crystal  space group  system  expt.  functional  remark  result
MnZn4Se5  R3m, rhombohedral  -  -  PBE  -  electron effective mass 0.08 electron masses
Ag2TaNbO6  R3, rhombohedral  (0001) biaxial strain, ε = -2%  -  MACE-MPA-0 (machine-learned potential)  -  volume 12.4 Å³ per atom
beta-gallium nitride  -  -  GaN (P63mc): volume = 11.52 Å³/atom (diffraction)  LAK  -  volume 11.8 Å³ per atom
B2 MgLi  Pm-3m  -  -  MACE-MPA-0 (machine-learned potential)  -  bulk modulus 24 GPa
Ru2GeSi  P21, monoclinic  -  -  PBEsol  -  volume 13.5 Å³ per atom
Hg2TiMnO6  P4/mmm, tetragonal  -  -  PBE  -  volume 11.5 Å³ per atom
Na4Cu3FeF12  Amm2  -  -  r2SCAN  -  largest spin moment on one atom 4.230 μB
InAlPAs  Pmm2, orthorhombic  -  -  PBEsol  without LO-TO splitting  highest zone-center phonon 399 cm⁻¹
BTaSi2  R3m  at 8 GPa  -  PBE  -  volume 13.2 Å³ per atom
SRO  Imma, orthorhombic  (001) biaxial strain, ε = +1.5%  unstrained SrRuO3 (perovskite, Pnma): ordered moment = 1.4 μB (for Ru, neutron diffraction)  LDA  -  density of states within about 0.2 eV of the Fermi level 0.700 states/eV per atom; spin polarisation near the Fermi level -13.53 %; largest spin moment on one atom 1.066 μB
WMoSe4  P-6m2, hexagonal  (0001) biaxial strain, ε = +1.2%  -  PBE+D3(BJ)  doubtful  static dielectric constant 14.1
KCu3O2  R-3m, rhombohedral  -  -  PBE  -  lowest optical phonon at the zone centre (negative if imaginary) 78.48 cm⁻¹
Hf2GeSiO8  I-4, tetragonal  -  -  LDA  -  calculated smallest direct gap 4.545 eV
NbMo  Pm-3m, cubic  -  -  TPSS  doubtful: it includes the strain energy of another functional's geometry  energy relative to the P2/m structure -61.63 meV/atom
CaCH2O3Cl  C2/m  -1.5% biaxial strain in the (001) plane, other dimensions held  -  HSE06@PBE  -  calculated smallest direct gap 5.254 eV
germanium monosulfide  -  free-standing 2D crystal  -  PBEsol  -  calculated smallest direct gap 1.725 eV
Fe6GaAs  P-6m2, hexagonal  ferromagnetic  -  SCAN  doubtful: it includes the strain energy of another functional's geometry  formation energy -0.13 eV per atom
Fe2Co6NiSi3  I4/mmm  +2% uniaxial strain along [100]  -  r2SCAN  -  magnetic moment 1.21 μB per atom
Mg2Sn2STe3  Pmmm, orthorhombic  (001) biaxial strain, ε = +3%  -  SevenNet-l3i5 (machine-learned potential)  -  energy relative to the unstrained cell 12.76 meV/atom; mean in-plane stress, positive in tension 2.394 GPa
alpha-silver antimony sulfide  C2/c, monoclinic  -  volume = 23.17 Å³/atom (diffraction)  PBE  -  volume 24.7 Å³ per atom
NiSi2  Fm-3m  -  formation enthalpy = -20.7 kcal/mol (CaF2 type)  SevenNet-0 (machine-learned potential)  -  formation energy -0.37 eV per atom
HfTaN2  P-6m2, hexagonal  in the unit cell of HfWN2  -  PBEsol  -  density of states within about 0.2 eV of the Fermi level 0.436 states/eV per atom; mean Fermi velocity 3.952 10⁵ m/s
ScAlN2  P4/mmm, tetragonal  (110) biaxial strain, ε = +0.8%  -  MACE-MPA-0 (machine-learned potential)  -  energy relative to the unstrained cell 1.630 meV/atom; mean in-plane stress, positive in tension 3.132 GPa
Mg3CrO5  P4/nmm, tetragonal  -  -  PBE+U  -  largest spin moment on one atom 2.000 μB
zirconium silicate  I-4m2, tetragonal  -  ZrSiO4 (I41/amd): volume = 10.97 Å³/atom (diffraction)  MACE-MPA-0+D3(BJ) (machine-learned potential)  -  volume 11.6 Å³ per atom
InGaSSe  -  free-standing 2D crystal  -  r2SCAN  -  calculated band gap 2.10 eV
SnSbCl  P3m1, trigonal  -  -  PBEsol  -  lattice constant a 4.302 Å; lattice constant c 5.531 Å; density 5.169 g/cm³; mean distance to the nearest neighbour 2.909 Å
W4S3O5  -  sheet  -  r2SCAN  -  calculated smallest direct gap 1.962 eV
Ba2CoSO6  C2, monoclinic  -  -  PBE+U  -  largest spin moment on one atom 2.660 μB
Tl3Ga3Se4Te2  -  sheet  -  PBE  doubtful  ionization energy 5.71 eV
fcc iridium  Fm-3m, cubic  -  volume = 14.15 Å³/atom (diffraction)  PBE  -  volume 14.5 Å³ per atom
GaAl2N3  Immm, orthorhombic  (001) biaxial strain, ε = +1%  -  PBE  -  volume 9.0 Å³ per atom